GGA-PBEsol run on CoFe [P2/c] finished: average volume per atom = 11.0 Å^3/atom [expt.: CoFe (Pm-3m): volume 11.66 Å³/atom (diffraction)]
PBE+D3 run on CuSnO2 [P4mm], sheet, 4 layers thick finished: calculated bandgap = 0.00 eV
RPBE run on Ga4AsN3 [P-43m] finished: calculated energy gap between occupied and unoccupied states = 0.000 eV
HSE06@PBE run on MgZn2O3 [P3m1], neutral zinc on the magnesium site (Zn_Mg) (site 1 of 2), calculated in a cell of 36 atoms finished: calculated largest gap near EF = 2.989 eV, calculated energy gap between occupied and unoccupied states = 2.989 eV [expt.: MgZn2O3 (alloy, P63mc): band gap 3.99 eV (film, optical transmission)]
GGA-PBEsol run on WMoSi4 [P2], neutral tungsten on the molybdenum site (W_Mo) (site 2 of 3), calculated in a cell of 36 atoms finished: average outward breathing displacement of the defect's nearest neighbours = 0.004 angstrom, largest displacement magnitude among host-lattice atoms = 0.008 angstrom
GGA-PBE run on (100)-oriented HgZn2SeTe2 surface [Imm2], film thickness 8.6 Å finished: EA = 3.92 eV
PBE+rVV10L run on (001)-oriented orthorhombic Co2P surface, film thickness 9.8 Å finished: average DOS within approximately ±0.2 eV of the Fermi level = 1.244 states/eV per atom
GGA-PBE run on (010)-oriented TiVSi4 surface [P21/m], film thickness 5.3 Å finished: vacuum work function = 4.56 eV
r²SCAN run on BiSbSeTe2, neutral vacancy on the tellurium sublattice (V_Te) (site 3 of 4) in a sheet, calculated in a cell of 20 atoms (remark: doubtful) finished: EA = 4.45 eV
GGA-PBEsol run on CdZnS2 [P3m1], (11-20) surface, 5.9 Å film finished: surface energy per unit area = 0.41 J/m²
GGA-PBE run on (11-20)-oriented Ba2PtAuAs2 surface [P-6m2], film thickness 4.5 Å finished: average DOS within approximately ±0.2 eV of the Fermi level = 0.449 states/eV per atom
GGA-PBEsol run on Mg4ZnO5 [R-3m], gold substitutional on zinc (Au_Zn), 1 out of 4 (remark: doubtful) finished: M_tot per cell = 1.001 Bohr magnetons, highest spin moment of any atom = 0.489 Bohr magnetons
PET-OMAD-S (machine-learned potential) run on MgSnAs2 [R3m], carbon substitutional on arsenic (C_As) (next to 3 Mg and 1 Sn), 1 out of 14 finished: substitutional energy = 2.57 eV
r²SCAN run on (110)-oriented PdAsSe surface [P213], film thickness 12.9 Å finished: surface energy per unit area = 0.75 J/m²
DFT-LDA run on GaAlAsBi [R3m], neutral gallium on the arsenic site (Ga_As), calculated in a cell of 28 atoms finished: average outward breathing displacement of the defect's nearest neighbours = -0.061 angstrom, largest displacement magnitude among host-lattice atoms = 0.114 angstrom
GGA-PBEsol run on MgZnGeO4 [Imma] finished: calculated largest gap near EF = 1.861 eV, calculated energy gap between occupied and unoccupied states = 1.861 eV